At the rev-vdW-DF2 level, MoTlOCl4 in C2 (+3% [001] uniaxial strain) shows an average volume per atom of 23.9 Å3/atom.

At the RPA@r2SCAN level, AlSn in P-6m2 shows an E_f of 0.18 eV atom⁻¹.

At the r²SCAN level, vacancy-ordered double perovskite cesium hexabromostannate shows a min. optical phonon freq. at Γ (imag. as negative) of 33.31 cm^-1, a direction-averaged optical dielectric constant of 3.199, a directionally averaged long-wavelength refractive index of 1.789 and a refractive index difference ne − no of 0.000.

According to rev-vdW-DF2, C2Cl4N3P in Cmcm (+1% biaxial strain parallel to (001), zero out-of-plane strain) (remark: doubtful) has an electron effective mass of 5.03 m_e.

At the HSE06+D3(BJ) level, C6H7N3O3 in P2_1/c (-0.8% biaxial strain parallel to (001)) shows a calculated direct band gap of 4.167 eV.

According to r²SCAN, Zr8Fe3Pt in C222 (sheared by +2.4% between the [001] and [010] axes) has an electronic density of states near the Fermi level (within about 0.4 eV) of 0.967 states/eV per atom, an energy relative to the unstrained structure of 0.501 meV per atom and a tangential stress of 0.338 GPa.

According to GGA-PBEsol, HfNiGa in P-62m (+2% [0001] uniaxial strain) has an electronic density of states near the Fermi level (within about 0.2 eV) of 0.401 states/eV per atom.

According to r2SCANh, CdI2-type silicon disulfide (sheared by +6.75% between the [0001] and [11-20] axes) has a calculated energy gap of 2.22 eV.

At the PET-OMat-S (machine-learned potential) level, VRuCoAg in Pmmm shows a min. optical phonon freq. at Γ (imag. as negative) of -70.01 cm^-1.

According to WC, BaPdSn2 in Cmcm (remark: doubtful: it includes the strain energy of another functional's geometry) has an E_f of -0.77 eV atom⁻¹.

At the HSE12s level, Pt2Tl3 in P-3m1 shows a compression modulus of 90 GPa.

At the HSE level, LaBiO2Te in P2_1/m shows a calculated energy gap of 2.13 eV.

According to GGA-PBEsol, vacancy-ordered double perovskite Cs2SnCl6 in Fm-3m (remark: doubtful) has a hole effective mass (harmonic mean over directions) of 1.661 m_e.

At the HSE level, ordered RbTe0.75Se0.25 in Pm shows an electron effective mass of 0.79 m_e.

According to MACE-MPA-0 (machine-learned potential), CrPd2Ag6 in C2/m has an average volume per atom of 17.1 Å3/atom.

At the HSE level, Ca4MgCdP2As2 in Cm (+1% biaxial strain parallel to (001), zero out-of-plane strain) shows a calculated energy gap of 2.01 eV.

At the MACE-MPA-0 (machine-learned potential) level, Ti10Mn8FeMo in I4/mmm shows a compression modulus of 165 GPa.

At the r²SCAN level, FeCo15Ni4 in P4/mmm (pressurized to 7.5 GPa) shows an electronic density of states near the Fermi level (within about 0.4 eV) of 0.857 states/eV per atom, a spin polarisation of the electronic states near the Fermi level of -69.04 % and a highest spin magnetic moment among all atomic sites of 2.784 Bohr magnetons.

According to MACE-MPA-0 (machine-learned potential), Pb2NbTaO6 in P4/mmm (at 8 GPa) has an average volume per atom of 13.3 Å3/atom.

At the GGA-PBEsol level, PdCdCu3 in C2/c shows a min. optical phonon freq. at Γ (imag. as negative) of 41.57 cm^-1.

According to HSE06+D3(BJ), VSn2Se6 in C2/m (+3% [010] uniaxial strain) (remark: doubtful: the k-mesh, or the interpolation on it, may be too coarse) has a magnetic moment of 0.13 μB/atom.

At the r²SCAN level, NiAuAgIn2 in P3m1 (-2% [11-20] uniaxial strain) shows an electronic density of states near the Fermi level (within about 0.2 eV) of 0.454 states/eV per atom, an energy relative to the unstrained structure of 0.737 meV per atom and a uniaxial stress σ (positive in tension) of -0.354 GPa.

At the BLYP level, α-nickel molybdate in C2/m (+2.4% biaxial strain parallel to (100), zero out-of-plane strain) shows a highest spin magnetic moment among all atomic sites of 1.548 Bohr magnetons. Experiment gives unstrained NiMoO4 (C2/m) an ordered moment of 1.62 μB (for Ni, 1.5 K, neutron powder diffraction).

According to MGGAC, Bi2Se2Te in R3m has a calculated energy gap of 1.02 eV. Experiment gives Bi2Se2Te (alloy, R-3m) a band gap of 0.25 eV (ARPES at 10-80 K).